Calculations on RbPF<sub>6</sub> (rubidium hexafluorophosphate) (R-3) with DD-RSH-CAM with spin-orbit coupling yield a computed energy band gap of 15.34 eV.

With r2SCAN meta-GGA, we obtain for PbVO<sub>3</sub> (P4mm) a density of 7.44 g/cm³, an energy above the convex hull of competing phases of 25 meV per atom and an E<sub>coh</sub> of 5.33 eV atom⁻¹.

With DFT (PBE), we obtain for CsKS (P6<sub>3</sub>mc) a net magnetic moment μ of 0.00 μ_B/atom.

With r2SCAN meta-GGA, we obtain for rhombohedral lead zirconium oxide (R3c) a V/N of 14.6 Å3/atom. In the lab, PbZrO3 (Pbam) shows a volume of 14.27 Å³/atom (100 K, diffraction).

With DFT (PBE), we obtain for CaCo<sub>2</sub>Zn<sub>3</sub> (P6/mmm) a net magnetic moment μ of 0.00 μ_B/atom.

With r2SCAN+rVV10, we obtain for BaOsCl<sub>6</sub> (P-1) a V/N of 26.3 Å3/atom.

Calculations on Li<sub>3</sub>U<sub>4</sub>O<sub>12</sub> (Im-3) with r2SCAN meta-GGA (remark: the magnetic order is undecided) yield a net magnetic moment μ of 0.16 μ_B/atom.

With r2SCAN meta-GGA, we obtain for Ni<sub>2</sub>PtAl<sub>3</sub> (P-3m1) a V/N of 12.7 Å3/atom.

Calculations on Lu<sub>3</sub>Zn<sub>3</sub>Ge<sub>2</sub>SbO<sub>14</sub> (P321) with HSE06 hybrid DFT yield a computed energy band gap of 4.57 eV.

With the learned potential PET-MAD, at its own relaxed structure and not DFT's, we obtain for MoRuP<sub>2</sub> (P6<sub>3</sub>/mmc) a volume after relaxation with a machine learning potential of 14.35 Å3/atom, a MLFF-predicted E<sub>form</sub> after MLFF relaxation of -0.575 eV atom⁻¹ and a MLIP energy above competing phases (MLIP-relaxed structures) of 86 meV per atom.

With r2SCAN meta-GGA, we obtain for calcite-type indium orthoborate a V/N of 10.5 Å3/atom. In the lab, InBO3 (R-3c) shows a volume of 10.36 Å³/atom (296 K, diffraction).

With HSE06 hybrid DFT, we obtain for Rb<sub>2</sub>Nb<sub>2</sub>F<sub>11</sub> (I4/mmm) a computed lowest direct bandgap of 0.06 eV.

With r2SCAN meta-GGA, we obtain for EuCuBi (P6<sub>3</sub>/mmc) a density of 8.95 g/cm³, an energy above the convex hull of competing phases of 44 meV per atom, an E<sub>coh</sub> of 3.41 eV atom⁻¹ and a DOS at E<sub>F</sub> of 0.15 per eV per atom.

Calculations on Pd<sub>6</sub>InPb (Fm-3m) with r2SCAN meta-GGA yield a bulk modulus B of 153 GPa.

Calculations on Na<sub>5</sub>Ag<sub>2</sub>F<sub>8</sub> (Immm) with r2SCAN meta-GGA yield a formation enthalpy of -2.37 eV atom⁻¹.

With r2SCAN+U, we obtain for BiFeO<sub>3</sub> (BFO) (Cm) a V/N of 14.8 Å3/atom. As measured, BiFeO3 (R3c) has a volume of 12.36 Å³/atom (296 K, diffraction).

With HSE06 hybrid DFT, we obtain for orthorhombic ZnSnN2 (Pna21) a V/N of 13.5 Å3/atom.

With r2SCAN+U, we obtain for γ-lithium iron dioxide a bulk modulus B of 140 GPa. In experiments on LiFeO2 (disordered rock salt, Fm-3m), the bulk modulus is 152.8 GPa (300 K, synchrotron powder XRD).

Calculations on Mn<sub>2</sub>AlO<sub>2</sub>(PO<sub>4</sub>) (C2) with r2SCAN+U yield a net magnetic moment μ of 0.00 μ_B/atom.

With r2SCAN meta-GGA, we obtain for greigite (Fe3S4) (Fd-3m) a V/N of 17.3 Å3/atom. Experimentally, it has a volume of 17.20 Å³/atom (diffraction).

With a study of an altermagnet's splitting in HSE06 (with r2SCAN+U's k-mesh correction), we obtain for CuNi(TeO3)2 (P21/c) a HSE06-calculated average altermagnetic (AM) splitting of opposite-spin bands of 0.056 eV.

Calculations on Eu2ScO3Cl (P4/nmm) with DFT (PBE) yield a computed energy band gap of 0.12 eV.

With r2SCAN meta-GGA, we obtain for UTaN<sub>2</sub> (P6<sub>3</sub>/mmc) a V/N of 12.3 Å3/atom.

With r2SCAN+rVV10, we obtain for Fe<sub>4</sub>OS<sub>3</sub> (P4mm) a largest site-resolved magnetic moment of 2.88 Bohr magnetons, a magnetisation μ<sub>0M</sub> of 0.00 T and an energy by which FM order is favored over the best competing order of -242 meV per magnetic atom.